Simulation summary

formula & space group & theory & remark & result & lab value \\
\hline
Ga$_9$Hf$_2$Y & P4/mmm & r²SCAN & - & volume 18 Å³/atom & - \\
Pbcn FeAl3Si2(110) on Cmc21 Si2N2O(010) & - & r²SCAN+rVV10 & - & shortest distance across 1.86 Å; interface dipole -0.694 eV & - \\
monolayer BiOCl on Ti(10-11) & - & r²SCAN+rVV10 with HSE06 band edges & the sheet didn't stay whole; this method failed a lab check: a barrier's change between two contacts, against spectra & hole barrier 2.75 eV & - \\
NaCl-type sodium iodide (100)/orthorhombic Si$_2$CN$_4$ (100) & - & r²SCAN+rVV10 & - & work of separation 0.466 J/m²; shortest distance across 2.34 Å; interface dipole -0.987 eV & - \\
hexagonal zirconium diboride (10-11)/hexagonal aluminum nitride (10-10), lattice match 3 & - & r²SCAN+rVV10 & this method failed a lab check: work of separation & work of separation 2.25 J/m² & - \\
hexagonal zinc (0001)/hexagonal aluminum nitride (10-10) & - & r²SCAN+rVV10 & this method failed a lab check: work of separation & work of separation 1.33 J/m² & - \\
Pd(111) on NaTaO3(120) (orthorhombic perovskite structure) & - & r²SCAN+rVV10 with HSE06 band edges & - & electron barrier 1.04 eV & - \\
tetragonal CuMnAs (100)/orthorhombic Cu$_3$AsS$_4$ (010) interface & - & r²SCAN+rVV10 with HSE06 band edges & this method failed a lab check: a barrier's change between two metals on one substrate & electron barrier 0.326 eV; hole barrier 0.643 eV & - \\
face-centered cubic rhodium (100)/cubic indium phosphide (100) & - & r²SCAN+rVV10 & - & shortest distance across 2.27 Å; interface dipole 1.10 eV & - \\
Rh2Si on InP(110) & - & r²SCAN & - & interface energy 0.869 J/m² & - \\
titanium disilicide (001) [Cmcm]/monoclinic hafnium oxide (10-1) interface & - & r²SCAN+rVV10 with HSE06 band edges & this method failed a lab check: a barrier's change between two metals on one substrate & electron barrier 1.68 eV; hole barrier 3.99 eV & - \\
A-type Y$_2$O$_3$ & - & r²SCAN & - & volume 14 Å³/atom & Y2O3 (Ia-3): volume 14.87 Å³/atom (diffraction) \\